First-principles data

tetragonal Cs₂Ag₂ZrSe₄ [P4₂/mcm] was studied in r²SCAN+rVV10, where its volume equals 31.2 A^3/atom.

Within r²SCAN+rVV10, monoclinic hydrazoic acid (N₃H) [Cc] is found to have a volume of 11.4 A^3/atom.

Hf2VAl3 [P63/mmc] was studied in r²SCAN, where its volume equals 17.4 A^3/atom.

hexagonal RbPbIO₆ [P6₃22] was studied in r²SCANh, where its volume equals 17.8 A^3/atom.

Within r²SCANh, hexagonal CdMoN₂ [P6₃mc] is found to have a volume of 11.8 A^3/atom.

Within r²SCAN, tetragonal LaCoGe₃ [I4mm] is found to have a volume of 18.7 A^3/atom. In experiments on it, the volume is 18.67 Å³/atom (diffraction).

Within r²SCAN+rVV10, tetragonal ordered ZnTe₀.₈Se₀.₂ [I4̄] (no spin) is found to have a volume of 26.9 A^3/atom.

orthorhombic Tb₂SeS₂ [Immm] was studied in r²SCAN, where its volume equals 28.0 A^3/atom.

tetragonal Ag₂MgGeS₄ [I4̄] was studied in HSE06, where its volume equals 22.6 A^3/atom.

Within r²SCAN+rVV10, monoclinic calcium acid pyrophosphate (CaH₂P₂O₇) [C2/c] is found to have a volume of 11.7 A^3/atom.

Within r²SCAN, Pd4Al [P213] is found to have a volume of 14.7 A^3/atom.

trigonal CaRu₂O₆ [P3̄1m] was studied in r²SCAN, where its volume equals 12.7 A^3/atom.

orthorhombic ZnInAsSe [Pmn2₁] was studied in HSE06, where its volume equals 25.9 A^3/atom.

orthorhombic sodium orthovanadate (Na₃VO₄) [Pmn2₁] was studied in r²SCANh, where its volume equals 14.6 A^3/atom.

Within r²SCAN, Ti6Al2O [Fm-3m] is found to have a volume of 15.0 A^3/atom.

Mn2Co3Si [P-3m1] was studied in r²SCAN, where its volume equals 11.1 A^3/atom.

Within r²SCAN+rVV10, monoclinic CaGeTe₂ [Pm] is found to have a volume of 30.6 A^3/atom.

Within r²SCAN, tetragonal NpRh₄Zn₃ [P4/mmm] is found to have a volume of 14.9 A^3/atom.

Within r²SCAN, shandite Ni₃Pb₂S₂ is found to have a volume of 17.9 A^3/atom. When it is measured, the volume is 17.51 Å³/atom (diffraction).

Within r²SCAN, hexagonal Sn₅W₈O₂₂ [P6₃/m] is found to have a volume of 13.8 A^3/atom.

monoclinic LiBi₄Nb₃O₁₄ [C2/c] was studied in r²SCAN+rVV10, where its volume equals 13.5 A^3/atom. In the lab, LiBi4Nb3O14 (C2/c) shows a volume of 13.56 Å³/atom (293 K, diffraction).

Within r²SCAN, ψ-Au₃In₂ is found to have a volume of 21.2 A^3/atom.

monoclinic MgGa₂Te₂Se₂ [C2] was studied in HSE06, where its volume equals 29.2 A^3/atom.

Sr3TiVO7 [I4mm] was studied in r²SCAN+U, where its volume equals 12.8 A^3/atom.